DFT results

According to PBE+D3(BJ), In1 S2 Se2 Ta1 (space group Pm) ((100) in-plane biaxial strain of +1%, no out-of-plane cell relaxation) has an average nearest-neighbor distance of 2.527 Å, a minimum distance from Ta to its nearest neighbors of 2.400 Å and a longest Ta–X distance (X = first-shell neighbor) of 2.693 Å.

At the DFT-PBEsol level, Li1 Nb1 O3 (space group C2/m) (-1.6% [100] uniaxial strain) shows a hole effective mass (harmonic mean over directions) of 1.428 m₀, an energy relative to the unstrained structure of 1.861 meV/atom and a longitudinal stress in uniaxial tension (+) or compression (−) of -2.756 GPa.

According to DFT (LDA), Ge7 Si1 (space group P4̄3m) (ε_biax = -1.6% in the (111) plane) has an atomic volume of 21 A^3/atom.

According to SevenNet-l3i5 (machine-learned potential), Zr2Ni2GeSi3 (space group Pm) (remark: doubtful: it relaxed to a cell whose proportions differ from the given one's by over 8%; without LO-TO splitting) has a highest Γ-point phonon frequency of 390 1/cm.

According to DFT-PBE, wurtzite SiGe (space group P6₃mc) has a VRH shear modulus G of 55.02 GPa, a VRH Young's modulus of 132.6 GPa and a ΔE (vs. I4̄m2 phase) of 22.28 meV/atom.

At the DFT-PBE level, Ga1 Zr2 (space group I4/mcm) (in the unit cell of Zr₂Ni) shows a DOS within ~0.2 eV of EF of 0.795 states/eV per atom.

At the DFT (LDA) level, MnP-type PtGe (ε_biax = +0.75% in the (001) plane) shows an atomic volume of 16 A^3/atom. Experiment gives unstrained PtGe (Pnma) a volume of 16.08 Å³/atom (diffraction).

At the DFT-r2SCAN level, a sheet of AuCuO4F2 shows a calculated electronic band gap of 1.3 eV.

At the DFT-r2SCAN level, 10H-SiC (space group P3m1) (+1.2% [11̄00] uniaxial strain) shows a strain averaged over the two transverse directions of -0.155 %.

According to DFT-r2SCAN, wurtzite InAs (ε_biax = -3% in the (0001) plane) has an energy relative to the unstrained structure of 21.42 meV/atom and an average of the two in-plane principal stresses (tension taken as positive) of -4.159 GPa.

At the PET-OMAD-S (machine-learned potential) level, In2GaNAs2 (space group P3m1) (at 1.5 GPa) shows an atomic volume of 22 A^3/atom.

According to DFT-PBE, Nb1 O6 Sr2 Zr1 (space group P4/mmm) (initial symmetry P4/mmm) has a unit-cell edge length a of 5.824 Å, a c lattice constant of 4.119 Å, a ρ of 5.412 g/cm3, an average nearest-neighbor distance of 2.210 Å and a minimum distance from Nb to any other atom of 2.019 Å.

At the SevenNet-0 (machine-learned potential) level, Co3 Fe1 Ni3 Pd1 (space group P4̄m2) (-2.4% [001] uniaxial strain) shows an energy relative to the unstrained structure of 1.679 meV/atom and a longitudinal stress in uniaxial tension (+) or compression (−) of -1.836 GPa.

According to WC, Al1 Rh4 Sb1 Zr2 (space group R3̄m) (remark: doubtful: it includes the strain energy of another functional's geometry) has a formation enthalpy of -0.8 eV per atom.

According to DFT (LDA), Ga1 Zn3 (space group Immm) (ε_biax = -1% in the (001) plane) has a DOS within ~0.2 eV of EF of 0.276 states/eV per atom and a mean Fermi velocity ⟨vF⟩ of 13.21 10⁵ m/s.

According to DFT (LDA), As1 Ga1 In1 P1 (space group R3m) (ε_biax = +1.5% in the (0001) plane) (remark: without LO-TO splitting) has a highest Γ-point phonon frequency of 318 1/cm.

According to DFT (LDA), an isolated sheet of Ge1 Se1 (uniaxial strain εxx = +6%, x ∥ shortest lattice vector) has an electron affinity (EA) of 4.1 eV.

At the PET-MAD-S 1.6 (machine-learned potential) level, mohite (Cu₂SnS₃) (-3.6% [010] uniaxial strain) shows an atomic volume of 20 A^3/atom. Experiment gives unstrained Cu2SnS3 (Cc) a volume of 20.06 Å³/atom (293 K, diffraction).

At the DFT-PBEsol level, Ba1 O6 Sr1 Ti2 (space group P4/mmm) (+1.2% [100] uniaxial strain) shows an atomic volume of 12 A^3/atom.

At the DFT-PBE level, Al1 Ga2 In1 Sb4 (space group P1) (60% unlike-species pairs, P1 ordering) shows an E − E(Cm ordering) of 0.292 meV/atom.

According to AM05, Ge1 Pt4 V1 (space group P6̄m2) (ε_biax = -1.2% in the (0001) plane) has a DOS within ~0.2 eV of EF of 0.968 states/eV per atom, a spin polarisation near the Fermi level of 27.96 %, a largest local spin magnetic moment μ_spin of 0.786 Bohr magnetons, an energy relative to the unstrained structure of 6.096 meV/atom and an average of the two in-plane principal stresses (tension taken as positive) of -5.454 GPa.

According to DFT-PBEsol, Al1 N3 Sc1 Y1 (space group Imm2) has a formation enthalpy of -1.6 eV per atom.

At the DFT-PBE level, Cs2Li2TeSe3 (space group P3m1) (at 0.5 GPa) (remark: doubtful) shows a CBM effective mass of 0.54 m₀.

At the SevenNet-l3i5 (machine-learned potential) level, Bi2 Ge2 Te5 (space group Cm) (-2% [010] uniaxial strain) shows an energy relative to the unstrained structure of 4.269 meV/atom and a longitudinal stress in uniaxial tension (+) or compression (−) of -2.080 GPa.